r²SCAN run on AlGa4BN4Sb2 (No. 8) finished: calculated band gap Eg = 0.0 eV
rev-vdW-DF2 run on Zn3Mo (111) (No. 221), film thickness 6.6 Å finished: work function φ = 4.6 eV
r²SCAN run on PdRh4Ta5 (No. 123) finished: a-axis length = 2.842 Å, c = 19.45 Å, mass density = 15.04 g/cc, mean nearest-neighbour (NN) spacing = 2.781 Å, minimum nearest-neighbour distance = 2.768 Å
HSE06 run on Sc5CN4 (001) (No. 87), film thickness 6.7 Å (remark: doubtful: it includes the strain energy of another functional's geometry) finished: E_surf = 1.4 J/m^2
r²SCAN run on ZnPt2Sc (110) (No. 123), film thickness 4.7 Å finished: density of states N(E) averaged over approximately EF ± 0.2 eV = 0.384 states/eV per atom
HSE06 run on Sn7Ru2La3 (No. 10), Sb substitutional on Sn (site 3 of 4), site fraction 1/14 finished: density of states N(E) averaged over approximately EF ± 0.4 eV = 0.475 states/eV per atom
r²SCAN+D3(BJ)-ATM run on lutetium pyrosilicate (No. 14), neutral He interstitial defect, supercell size: 44 atoms, reference: pure elements (remark: doubtful: it includes the strain energy of another functional's geometry) finished: formation enthalpy = 0.7 eV
PET-OMat-S (machine-learned potential) run on PtGeSb (No. 14) finished: enthalpy of formation = -0.4 eV atom⁻¹
PBEsol run on TiHfSi (No. 157), neutral Hf vacancy defect, supercell size: 27 atoms, reference: pure elements finished: formation enthalpy = 4.6 eV
HSE06 run on silver thiophosphate (No. 31), C substitutional on P, site fraction 1/4 finished: calculated largest spacing between adjacent energy levels near the Fermi level = 2.095 eV, calculated energy of the lowest unoccupied state relative to the highest occupied state = 0.000 eV [lab value: undoped Ag3PS4 (Pmn21): optical gap 2.43 eV (at room temperature, by diffuse reflectance)]
HSE06 run on RhIrW, slab cut parallel to the (010) plane, thickness ≈ 9 Å, indices referred to the ordered cell, Co substituted for the outermost Ir (remark: doubtful) finished: work function φ = 4.6 eV
HSE06 run on NiRb2Br5 (No. 107) finished: a-axis length = 7.614 Å, c = 9.879 Å, mass density = 3.648 g/cc, mean nearest-neighbour (NN) spacing = 2.705 Å, minimum nearest-neighbour distance = 2.381 Å
BLYP run on Zn2MgTe3 (010) (No. 36), film thickness 11.4 Å (remark: doubtful: it includes the strain energy of another functional's geometry) finished: E_surf = 0.3 J/m^2
r²SCAN+D3(BJ)+SOC run on Cd3ZnS4 (P-4m2) finished: calculated largest spacing between adjacent energy levels near the Fermi level = 1.725 eV, calculated energy of the lowest unoccupied state relative to the highest occupied state = 1.725 eV
vdW-DF2 run on GaYMgS4 (No. 74) finished: median optical transition energy E_med = 5.605 eV
DD-r²SCANH run on Cu2CaSrF8 (No. 82), In substitutional on Cu (site 2 of 2), site fraction 1/8 (remark: doubtful) finished: calculated largest spacing between adjacent energy levels near the Fermi level = 4.527 eV
r²SCAN+D3(BJ)-ATM run on GeS2O8 (C2/m), F substituting for O (site 2 of 3), 1 in 24 finished: M_tot per cell = 1 μB, max. atomic spin moment ms = 0.270 μB
DSH run on hafnium germanate (No. 88), Li substitutional on Ge, site fraction 1/8 finished: calculated largest spacing between adjacent energy levels near the Fermi level = 3.525 eV, calculated energy of the lowest unoccupied state relative to the highest occupied state = 0.000 eV, M_tot per cell = 3 μB, max. atomic spin moment ms = 0.592 μB
HSE06 run on AgScF4 (010) (No. 14), film thickness 5.2 Å finished: electron affinity (EA) = 2.7 eV
r²SCAN run on ZrSc4Mg (110) (No. 123), film thickness 11.3 Å finished: density of states N(E) averaged over approximately EF ± 0.2 eV = 1.577 states/eV per atom
r²SCAN run on PtNi3Al6 (P3m1) finished: density of states N(E) averaged over approximately EF ± 0.2 eV = 0.214 states/eV per atom
r²SCAN run on Ni2Co (No. 71), neutral Ni-on-Co antisite defect, supercell of 27 atoms finished: density of states N(E) averaged over approximately EF ± 0.4 eV = 0.921 states/eV per atom, DOS spin polarization near EF = -70.16 %, M_tot per cell = 28.7 μB, max. atomic spin moment ms = 2.041 μB
r²SCAN+rVV10 run on Rb2TeBr4I2 (I4/m), (101) surface, 12.7 Å film finished: E_surf = 0.1 J/m^2
r²SCAN run on MnFeCo6Ni6 (P-6) finished: volume per atom = 11 A^3/atom
PET-OMAD-S (machine-learned potential) run on ZnHgCdTe3 (11-20) (No. 156), film thickness 9.0 Å finished: E_surf = 0.2 J/m^2
MACE-MPA-0 (machine-learned potential) run on AuAg3Y6La2 (No. 107) finished: volume per atom = 28 A^3/atom
r²SCAN+SOC run on InAg2 (No. 189), Al substitutional on In (site 1 of 2), site fraction 1/9 (remark: doubtful: the k-mesh, or the interpolation on it, may be too coarse) finished: density of states N(E) averaged over approximately EF ± 0.4 eV = 0.284 states/eV per atom
MACE-MPA-0 (machine-learned potential) run on Ta6S11Br (No. 157), pair arrangement: intermediate (remark: doubtful: it includes the strain energy of another functional's geometry) finished: defect pairing energy (negative when pairing is favourable) = -0.062 eV
r²SCAN+rVV10 run on Ir5Ge7 (No. 107), Ru substitutional on Ir (5-fold site), site fraction 1/15 finished: substitution energy = 0.3 eV
PBE0 run on trirutile VTa2O6 (remark: not the ground state) finished: calculated largest spacing between adjacent energy levels near the Fermi level = 2.061 eV, calculated energy of the lowest unoccupied state relative to the highest occupied state = 2.061 eV, max. atomic spin moment ms = 2.307 μB
HSE06 run on Cu8Ni4Y (No. 12), neutral Cu vacancy defect (10-fold site), supercell size: 26 atoms, reference: pure elements (remark: doubtful: it includes the strain energy of another functional's geometry) finished: formation enthalpy = 1.2 eV
PBEsol run on MnCr2V (100) (No. 139), film thickness 4.0 Å finished: mean nearest-neighbour (NN) spacing = 2.243 Å, slab thickness between the outermost nuclei = 2.090 Å, minimum nearest-neighbour distance = 2.211 Å